crystal & space group & case & method & V/N [A^3/atom] & lab value \\
\hline
InSnSb & P3m1, no. 156 & - & AM05 & 29 & - \\
MgZnSn$_{2}$P$_{3}$Sb & P1, no. 1 & - & DFT-r2SCAN & 26 & - \\
monoclinic gallium oxide & - & - & DFT (LDA) & 10 & volume 10.44 Å³/atom (273 K, diffraction) \\
CsCaLaBr$_{6}$ & P312, no. 149 & - & PET-MAD-S 1.6 (machine-learned potential) & 44 & - \\
Cd6S5Te & Cm & - & Stillinger-Weber (force field) & 26 & - \\
cesium dibromoiodide & R$\bar{3}$m, no. 166 & - & DFT-r2SCAN & 41 & - \\
Mg$_{3}$Zn$_{2}$Te$_{5}$ & I$\bar{4}$m2, no. 119 & +2.25% uniaxial strain along [001] & PET-OMAD-S (machine-learned potential) & 31 & - \\
MgZn3O2S2 & C2 & - & DFT-HSE06 & 16 & - \\
YZrF$_{6}$ & Fm$\bar{3}$m, no. 225 & +1.5% uniaxial strain along [110] & vdW-DF-cx & 20 & - \\
Ag$_{2}$PdSn & P4/mmm, no. 123 & - & DFT (LDA) & 17 & - \\
Hf$_{2}$RuRh & Fm$\bar{3}$m, no. 225 & - & PET-OMat-S (machine-learned potential) & 17 & - \\
K$_{2}$AuH$_{5}$ & I4mm, no. 107 & - & PET-OMat-S (machine-learned potential) & 18 & - \\
barium sulfide & R3m, no. 160 & - & PET-MAD-S 1.6 (machine-learned potential) & 33 & BaS (Fm-3m): volume 32.58 Å³/atom (diffraction) \\
Hg$_{3}$Zn$_{3}$Se$_{4}$Te$_{2}$ & Cm, no. 8 & - & DFT-PBEsol & 27 & - \\
Li$_{2}$Ag$_{2}$TiS$_{4}$ & I$\bar{4}$2m, no. 121 & - & DFT-r2SCAN & 21 & - \\
Nb$_{2}$Ir$_{3}$ & Immm, no. 71 & - & mBEEF & 15 & - \\
BeZn$_{2}$CdSeTe$_{3}$ & Pm, no. 6 & at 8 GPa & DFT-HSE06 & 24 & - \\
In$_{2}$Ga$_{2}$AlN$_{5}$ & I$\bar{4}$m2, no. 119 & - & PET-OMat-S (machine-learned potential) & 13 & - \\
Co$_{4}$NiPtGa$_{6}$ & I4/mmm, no. 139 & at 10 GPa & DFT-PBEsol & 12 & - \\
Co4HfNbSi4 & Cmmm & +0.8% uniaxial strain along [100] & DFT-HSE06 & 13 & - \\
Mg$_{2}$Zn$_{2}$STe$_{3}$ & Pmm2, no. 25 & - & MACE-MPA-0 (machine-learned potential) & 29 & - \\
SbScSeSTe & Cm, no. 8 & - & rVV10 & 28 & - \\
Sn$_{3}$HfO$_{8}$ & Cmmm, no. 65 & - & r2SCAN+D3(BJ) & 12 & - \\
Na$_{2}$PbI$_{4}$ & Cmmm, no. 65 & -1.2% biaxial strain in the (001) plane & DFT-r2SCAN & 38 & - \\